Calculated properties

Crystal & Symmetry & System & measured & Method & Remark & Result \\
\hline
ordered ZnSe$_{0.5}$Te$_{0.5}$ & No. 160 & - & - & optB88-vdW & - & mean atomic volume 26.9 Å3/atom \\
Y$_{2}$MoN$_{2}$O$_{2}$ & No. 187 & - & - & SCAN & doubtful & DOS spin polarization near E$_{F}$ -35.24 % \\
BaMnSb$_{2}$ & No. 139 & +1.5% [110] uniaxial strain & unstrained BaMnSb2 (D023, I4/mmm): a = 4.53, c = 24.34 Å & PBE & - & length of lattice vector a 4.497 Å; cell parameter along the c axis 24.50 Å; density ρ 5.845 g/cm^3; average nearest-neighbour interatomic distance 3.057 Å; minimum first-shell distance around Mn 2.741 Å; largest Mn–ligand distance in the first coordination shell 2.741 Å \\
Ga3AlN4 & Pm & -3% biaxial strain in the (001) plane & - & PBE & - & hole conductivity effective mass (directional harmonic mean) 0.566 m₀; strain-induced change in total energy 25.17 meV atom⁻¹; average of the two in-plane principal stresses (tension taken as positive) -11.95 GPa \\
ordered W$_{0.5}$Mo$_{0.5}$O$_{3}$ & No. 123 & under 2.5 GPa pressure & - & vdW-DF2 & - & average DOS within approximately ±0.2 eV of the Fermi level 0.122 states/eV per atom \\
SrCaRu2O6 & I-42m & - & - & PBE & - & magnetic moment 0.38 Bohr magnetons per atom \\
YInN$_{2}$ & No. 141 & - & - & LDA & - & hole conductivity effective mass (directional harmonic mean) 0.606 m₀ \\
ordered AgCl$_{0.5}$I$_{0.5}$ & No. 99 & - & - & PBEsol0 & - & theoretical lowest direct band-gap energy E$_{dir}$ 2.794 eV \\
AlWCP & No. 156 & - & - & PET-OMAD-S (machine-learned potential) & - & incompressibility 153 GPa \\
TaSi$_{3}$C$_{4}$ & No. 8 & under biaxial strain of +1% in the (100) plane & - & PET-OMat-S (machine-learned potential) & - & mean atomic volume 11.1 Å3/atom \\
MnSbS$_{2}$Br & No. 12 & AFM stacking of FM (001) layers & MnSbS2Br (C2/m): volume 23.38 Å³/atom (diffraction) & PBE & - & mean atomic volume 23.8 Å3/atom \\
ordered Ge$_{0.5}$Si$_{1.5}$C$_{3}$ & No. 8 & - & - & rSCAN & - & average DOS within approximately ±0.2 eV of the Fermi level 0.153 states/eV per atom \\
ordered Mg$_{0.5}$Zn$_{0.5}$O & No. 42 & - & Mg0.5Zn0.5O (alloy): band gap 4.5 eV (film) & vdW-DF-cx & - & theoretical energy band gap 1.86 eV \\
PtSeTe & P3m1 & - & - & LDA & - & mean atomic volume 21.3 Å3/atom \\
MnCoPt$_{3}$Ni$_{3}$ & No. 115 & - & - & PET-OMat-S (machine-learned potential) & - & E$_{form}$ -0.16 eV/atom \\
ZrS$_{2}$ & - & two-dimensional (2D) nanosheet & - & PBE & - & average nearest-neighbour interatomic distance 2.574 Å; thickness d from the bottommost to the topmost atom 2.899 Å; length of lattice vector a 3.683 Å; average of the 6 shortest interatomic distances from the Zr site 2.574 Å \\